Simulation summary

| Compound | Symmetry | Case | experimental value | Functional | Remark | Highest-frequency Γ mode without LO–TO splitting [cm-1] |
|---|---|---|---|---|---|---|
| Sn2PbSe3 | P-3m1 | - | - | PET-MAD-S 1.6 (machine-learned potential) | without LO-TO splitting | 150 |
| GeSSe | - | two-dimensional structure | - | PBEsol | without LO-TO splitting | 364 |
| Ag2NaBr2I | P3m1 | - | - | PBEsol | without LO-TO splitting | 168 |
| FeCo2Ni | P-6m2 | - | - | EAM (force field) | without LO-TO splitting | 308 |
| CuNa2LiS2 | P-6m2 | - | - | PBEsol | without LO-TO splitting | 510 |
| AlB3N2P2 | R3m | - | - | MACE-MPA-0 (machine-learned potential) | without LO-TO splitting | 758 |
| TmSc | P-6m2 | - | - | MACE-MPA-0 (machine-learned potential) | without LO-TO splitting | 149 |
| AlGaAs2 | P3m1 | ε_biax = +1.2% in the (0001) plane | - | PBE | without LO-TO splitting | 353 |
| LuNaO2 | I41/amd | +2.25% biaxial (001) strain at constant perpendicular cell length | - | PBE | without LO-TO splitting | 433 |
| Mg3PAs | Cmme | - | - | PET-MAD-S 1.6 (machine-learned potential) | without LO-TO splitting | 380 |
| InScY2N4 | P2/m | - | - | PET-OMat-S (machine-learned potential) | without LO-TO splitting | 560 |
| CdLa2S4 | Fd-3m | - | - | MACE-MPA-0 (machine-learned potential) | without LO-TO splitting | 293 |
| Co7Cu | P4/mmm | - | - | EAM (force field) | without LO-TO splitting | 313 |
| GeSi2 | I-4m2 | -1% biaxial strain in the (001) plane | - | GFN1-xTB (tight binding) | without LO-TO splitting | 441 |
| V2CaPbO6 | P4/mmm | - | - | SevenNet-0 (machine-learned potential) | without LO-TO splitting | 597 |
| In6PAs5 | P3m1 | - | - | PBEsol | without LO-TO splitting | 308 |
| cubic perovskite TiSrO3 | - | - | highest zone-centre phonon 544 cm⁻¹ (cubic perovskite, single crystal, 300 K, infrared ellipsometry) | PBEsol | without LO-TO splitting | 533 |
| ZnMgO2 | P-3m1 | - | - | PET-MAD-S 1.6 (machine-learned potential) | without LO-TO splitting | 670 |
| TaHfC2 | P4/mmm | - | - | SevenNet-l3i5 (machine-learned potential) | without LO-TO splitting | 553 |
| B3 ZnO | - | ε_biax = -0.5% in the (111) plane | unstrained ZnO (P63mc): highest zone-centre phonon 551.7 cm⁻¹ (single crystal, 10 K, inelastic neutron scattering) | LDA+U | without LO-TO splitting | 432 |
| PbTiBa2O6 | P4/mmm | - | - | SevenNet-0 (machine-learned potential) | without LO-TO splitting | 618 |
| Sn3AgAu | C2 | - | - | WC | without LO-TO splitting | 167 |
| Fe4As | P-43m | - | - | PET-OMat-S (machine-learned potential) | without LO-TO splitting | 365 |
| WHfN2 | P3m1 | - | - | PET-OMat-S (machine-learned potential) | without LO-TO splitting | 585 |
| NiPd2TiSi4 | Pm | - | - | MACE-MPA-0 (machine-learned potential) | without LO-TO splitting | 342 |
| Ca2SrF6 | I4/mmm | - | - | PBE | without LO-TO splitting | 390 |
| 1T-HfSe2 | P-3m1 | +4.5% shear strain between [11-20] and [0001] | - | optB88-vdW | without LO-TO splitting | 218 |
| Sn2CSi5 | Cm | - | - | MACE-MPA-0 (machine-learned potential) | without LO-TO splitting | 538 |
| CdY2Se4 | P3m1 | - | - | PBEsol | without LO-TO splitting | 314 |
| W2TeSe3 | - | two-dimensional structure | - | PBEsol | without LO-TO splitting | 295 |
| NaLiTa2O6 | Pmm2 | - | - | SevenNet-0 (machine-learned potential) | without LO-TO splitting | 846 |
| VTi3C2N2 | Cm | - | - | PET-MAD-S 1.6 (machine-learned potential) | without LO-TO splitting | 685 |